HSE06 hybrid DFT run on RuO3 in P6322, (11-20) surface, 9.4 Å film finished: calculated band gap = 0.00 eV
HSE12 run on monoclinic Ag₂Zn₈Ga in C2/m, (100) facet, 6.7 Å film finished: calculated band gap = 0.00 eV
DFT-LDA run on rhombohedral bismuth selenide (Bi₂Se₃) in R3̄c, (0001) facet, 13.0 Å film finished: calculated band gap = 0.84 eV; vs experiment: bulk Bi2Se3 (tetradymite, R-3m): band gap = 0.27 eV (298 K)
HSE06 hybrid DFT run on monoclinic MoTlOI₄ in C2, freestanding sheet, 1 layer (remark: not the ground state) finished: calculated band gap = 1.39 eV
rev-vdW-DF2 run on rhombohedral RhPdO₂ in R3̄m, (101̄0) facet, 5.2 Å film finished: calculated band gap = 0.00 eV; vs experiment: bulk RhPdO2 (R-3m): band gap = 0 eV (metallic, no gap)
DFT (PBEsol) run on tetragonal Ba₃Sr₄ in I4/mmm finished: calculated band gap = 0.00 eV
HSE06 hybrid DFT run on Pd₂Ni₆N, (111) thin film, about 8 Å thick (on the ordered crystal's own axes), with Cu for the outermost Ni finished: calculated band gap = 0.00 eV
DFT-LDA run on monoclinic Bi₂STeI₂ in Pm, freestanding sheet, 1 layer finished: calculated band gap = 1.35 eV
HSE06 hybrid DFT run on Sr2CuSi in R3m, (11-20) surface, 4.2 Å film finished: calculated band gap = 0.00 eV
HSEsol run on tetragonal Sc₄PdIn₃ in P4/mmm finished: calculated band gap = 0.00 eV
WC run on orthorhombic La₂Au in Pnma, (001) facet, 18.8 Å film finished: calculated band gap = 0.00 eV
DFT (PBEsol) run on tetragonal ordered Hf₀.₅Ti₀.₅Ag₅ in I4/mmm finished: calculated band gap = 0.00 eV
DFT (PBEsol) run on tetragonal Rb₃O₄F in I4/mmm finished: calculated band gap = 0.00 eV
HSE06 hybrid DFT run on rhombohedral InNiF₆ in R3̄ (remark: doubtful: the cells may be in different spin or electronic states, so their differences needn't come from the stated change) finished: calculated band gap = 1.95 eV
HSE06 hybrid DFT run on VZn3Ga3 in R-3m finished: calculated band gap = 0.00 eV
HSE06 hybrid DFT run on Cd3ZnS4 in R3m, (11-20) surface, 8.1 Å film finished: calculated band gap = 2.80 eV
DFT (PBEsol) run on monoclinic ordered MgZnSi₀.₅Ge₀.₅O₄ in Cm finished: calculated band gap = 2.10 eV
HSE06+D3(BJ) run on monoclinic ZrSnS₂Te₂ in Pm, freestanding sheet, 2 layers finished: calculated band gap = 0.00 eV
DFT (PBEsol) run on tetragonal NbNi₂Si₂ in I4/mmm, (100) facet, 7.2 Å film finished: calculated band gap = 0.00 eV
r2SCAN+SOC run on tetragonal Ta₈W in I4/mmm finished: calculated band gap = 0.00 eV
r2SCAN meta-GGA run on TaGeSb, (100) film, about 7 Å thick (on the ordered crystal's own axes) finished: calculated band gap = 0.00 eV
r2SCAN meta-GGA run on rhombohedral TlIn₂WO₃F₃ in R3 finished: calculated band gap = 2.34 eV
HSE06 hybrid DFT run on orthorhombic PdPt₃Ge₂ in Pmc2₁, (010) facet, 15.2 Å film finished: calculated band gap = 0.00 eV
HSE06 hybrid DFT run on orthorhombic Ir₄Mg₂CdSi in Fmm2 finished: calculated band gap = 0.00 eV